Calculated properties

| compound | space group | method | calculated E_gap [eV] | expt. |
|---|---|---|---|---|
| epsilon-InSe | P-6m2 | rSCAN | 0.7 | band gap 1.31 eV (4 K, near-band-edge photoluminescence peak) |